PBEsol run on Mn2Pd4SiGe [#38], ↑↓↑↓ spin stacking of (110) planes finished: calculated density = 9.179 g/cm3, nearest-neighbor distance averaged over all atoms = 2.497 Å
PET-OMat-S (machine-learned potential) run on Cs2KRhCl6 [Fm-3m] finished: VRH shear modulus G = 8.67 GPa, modulus of elasticity (Hill average) = 22.50 GPa, elastic stiffness c11 = 39.04 GPa, elastic stiffness c12 = 8.40 GPa, elastic stiffness c44 = 5.80 GPa, ν_VRH = 0.298
PBEsol run on FeCo4Ni8 [#12] finished: lowest zone-center optical phonon frequency (negative if imaginary) = 104.0 1/cm
PBEsol run on Sr2CaNSb [Imma] finished: bulk elastic modulus = 54 GPa
LDA run on LiH3O2 [C2/m], +1.5% biaxial strain in the (001) plane (remark: doubtful) finished: mh* (harmonic average over directions) = 2.788 m0
PBEsol run on TiCo4Ir [#216] finished: elastic stiffness c44 = 112.8 GPa, highest spin magnetic moment among all atomic sites = 1.506 Bohr magnetons, ν_VRH = 0.310, longitudinal acoustic velocity (polycrystalline average) = 5.870 km/s, vt (polycrystal) = 3.078 km/s, Debye temperature from elastic wave velocities = 450.8 K
TM run on CoAu2SnIn [#156], magnetic ordering: ferromagnetic finished: mean density of states in a window of roughly ±0.4 eV centred on EF = 0.543 states/eV per atom, spin polarization near the Fermi level = -47.44 %, highest spin magnetic moment among all atomic sites = 1.326 Bohr magnetons
mBEEF run on In4AlP4Sb [#160] (remark: doubtful: the cell isn't fully relaxed) finished: formation energy per atom = -0.3 eV/atom
PBEsol run on Zr2Pd2InP [I-42d], +2.25% biaxial strain in the (100) plane finished: optical transition energy (median) = 2.332 eV, total energy per atom referenced to zero strain = 10.88 meV per atom, half-trace of the in-plane stress tensor (compression negative) = 3.974 GPa
PET-OMat-S+D3(BJ) (machine-learned potential) run on BiZnPTe [R-3m], -1% biaxial strain in the (0001) plane finished: total energy per atom referenced to zero strain = 1.648 meV per atom, half-trace of the in-plane stress tensor (compression negative) = -1.062 GPa
r2SCAN run on Li2LuMnSe4 [P2/m] finished: calculated density = 5.649 g/cm3, nearest-neighbor distance averaged over all atoms = 2.689 Å, a-axis lattice constant = 6.654 Å, cell parameter along the b axis = 3.875 Å, unit-cell edge length c = 6.747 Å, angle between the a and c axes of the conventional cell = 109.0 °
rigid-ion Morse (force field) run on SrBa4O5 [#12] (remark: without LO-TO splitting) finished: highest-frequency Γ mode without LO–TO splitting = 413 1/cm
SevenNet-0 (machine-learned potential) run on Ti5ZnGa2 [I4/mmm] finished: lowest zone-center optical phonon frequency (negative if imaginary) = 107.1 1/cm
BEEF-vdW run on Cs2ZnSi [#63], (001) in-plane biaxial strain of -2% finished: volume = 40 Å³ per atom
LDA run on In4TeSe2S [#156] (remark: doubtful: the gap is so narrow that the bands may be crossed or inverted) finished: calculated min. direct gap = 0.139 eV
HSE06+D3 run on C10H4N4S4 [#14] finished: calculated band gap = 2.5 eV; vs experiment: optical gap = 2.61 eV (powder, diffuse reflectance)
r2SCAN run on SiO2 [P212121], +2% biaxial strain in the (010) plane finished: volume = 15 Å³ per atom; vs experiment: unstrained SiO2 (P3221): volume = 12.56 Å³/atom (diffraction)
mBEEF run on Li2AgAsSeS3 [#8] finished: threshold energy for strong absorption (10 per micrometer) = 2.003 eV, reflectance R at λ = 589 nm = 29.03 %, 589 nm refractive index = 3.123, extinction coefficient at 589 nm = 0.775, 193 nm refractive index = 2.480, extinction coefficient at 193 nm = 0.931
r2SCAN run on Rb2CaSe2O8 [R-3m], -0.75% biaxial strain in the (0001) plane finished: volume = 15 Å³ per atom
r2SCAN run on BaCaMnCoO5 [#139], uniaxially strained by -1% along [001] finished: volume = 12 Å³ per atom
PBEsol run on AlB2-type yttrium diboride [#191] finished: mean density of states in a window of roughly ±0.4 eV centred on EF = 0.353 states/eV per atom, VRH shear modulus G = 161.3 GPa, modulus of elasticity (Hill average) = 369.3 GPa, elastic stiffness c11 = 383.7 GPa, elastic stiffness c12 = 47.03 GPa, elastic stiffness c13 = 86.72 GPa
MEAM (force field) run on Mn3FeCo4 [#123] finished: volume = 11 Å³ per atom
vdW-DF2 run on MgZn4SSe4 [#160], (10-10) in-plane biaxial strain of +0.75% finished: calculated band gap = 1.2 eV
LDA run on chlorothiazide form I (C7H6ClN3O4S2), (001) in-plane biaxial strain of +0.5% (remark: doubtful) finished: mh* (harmonic average over directions) = 6.379 m0
HSE06+D3(BJ) run on borazine (BNH2), 2 GPa finished: volume = 8 Å³ per atom; vs experiment: BNH2 (P43212) at ambient pressure: volume = 10.14 Å³/atom (diffraction)
PBEsol run on TiTa2NiSi4 [Pmm2] (remark: without LO-TO splitting) finished: highest-frequency Γ mode without LO–TO splitting = 413 1/cm
PET-OMat-S (machine-learned potential) run on NaSbTe2 [#1], ordered P1 structure with 58% unlike-atom pairs finished: vt (polycrystal) = 1.484 km/s, Debye temperature from elastic wave velocities = 151.9 K
PBEsol run on Y2WMoGe2C [#8] finished: mean density of states in a window of roughly ±0.2 eV centred on EF = 0.270 states/eV per atom
PBEsol run on niobium dioxide (NbO2) [#12] finished: mean density of states in a window of roughly ±0.4 eV centred on EF = 0.311 states/eV per atom, VRH shear modulus G = 46.48 GPa, modulus of elasticity (Hill average) = 128.3 GPa, E − E(I41/a) = 35.04 meV per atom, ν_VRH = 0.380, longitudinal acoustic velocity (polycrystalline average) = 6.798 km/s; vs experiment: NbO2 (tetragonal, I41/a): shear modulus = 97.19 GPa (296 K, Hill average from single-crystal constants, ultrasonic pulse), Poisson's ratio = 0.319 (296 K, Hill average from single-crystal constants, ultrasonic pulse), longitudinal speed of sound = 7.832 km/s (296 K, Hill average from single-crystal constants, ultrasonic pulse)
LDA run on In3NAs2 [#156], 1 GPa finished: mean density of states in a window of roughly ±0.4 eV centred on EF = 0.125 states/eV per atom
MACE-MPA-0+D3(BJ) (machine-learned potential) run on antiperovskite Sr3SnO [#221], applied [110]–[001] shear of +1.5% finished: total energy per atom referenced to zero strain = 0.825 meV per atom, shear stress = 0.663 GPa
r2SCAN+D3(BJ) run on NbSSe [#160] finished: calculated band gap = 0.0 eV